DFT results

BaIn4 (space group I4/mmm, no. 139)
functional: r2SCAN+D4
volume: 29.9 Å³ per atom

ferroelectric orthorhombic zirconia, (100) plane strained biaxially by +1%
functional: PBEsol
volume: 11.4 Å³ per atom
observed: unstrained ZrO2 (Pca21): volume = 11.28 Å³/atom (diffraction)

graphite (carbon) (space group P63/mmc, no. 194)
functional: rev-vdW-DF2
volume: 8.7 Å³ per atom
observed: volume = 8.82 Å³/atom (diffraction)

ordered W0.5Mo0.5Te2 (space group Pmmn, no. 59), -0.75% uniaxial strain parallel to [001]
functional: rVV10
volume: 26.5 Å³ per atom

NiAl2 (space group Fm-3m, no. 225)
functional: PET-OMat-S (machine-learned potential)
volume: 15.2 Å³ per atom

ordered Hg0.25Zn0.75S (space group P-4m2, no. 115)
functional: CHGNet 0.3.0 (machine-learned potential)
volume: 21.8 Å³ per atom

thallium bismuth sulfide (space group R-3m, no. 166)
functional: RPBE
volume: 29.1 Å³ per atom
observed: volume = 26.59 Å³/atom (295 K, diffraction)

CuGaF4 (space group R-3m, no. 166)
functional: PBEsol
volume: 10.8 Å³ per atom

rock-salt calcium telluride (space group Fm-3m, no. 225)
functional: PET-MAD-S 1.6+D3(BJ) (machine-learned potential)
volume: 31.9 Å³ per atom
observed: volume = 31.93 Å³/atom (diffraction)

ordered Ta0.5Nb0.5C (space group P4/mmm, no. 123), (110) plane strained biaxially by +0.75%
functional: PBEsol
volume: 11.1 Å³ per atom

hexagonal close-packed tantalum
functional: PBEsol
volume: 18.1 Å³ per atom
observed: Ta (P-421m): volume = 18.41 Å³/atom (diffraction)

NbWMoSi6 (space group Imm2), at 4 GPa
functional: PBE
volume: 13.7 Å³ per atom

half-Heusler ScNiSb
functional: LDA
volume: 17.7 Å³ per atom

LuScO2I2 (space group P4mm, no. 99)
functional: SevenNet-l3i5+D3(BJ) (machine-learned potential)
volume: 21.4 Å³ per atom

InSbSe3 (space group R3m, no. 160)
functional: LDA
volume: 25.4 Å³ per atom

MnCoPd3Ni3 (space group P4mm, no. 99), -2% uniaxial strain parallel to [001]
functional: PBE
volume: 13.0 Å³ per atom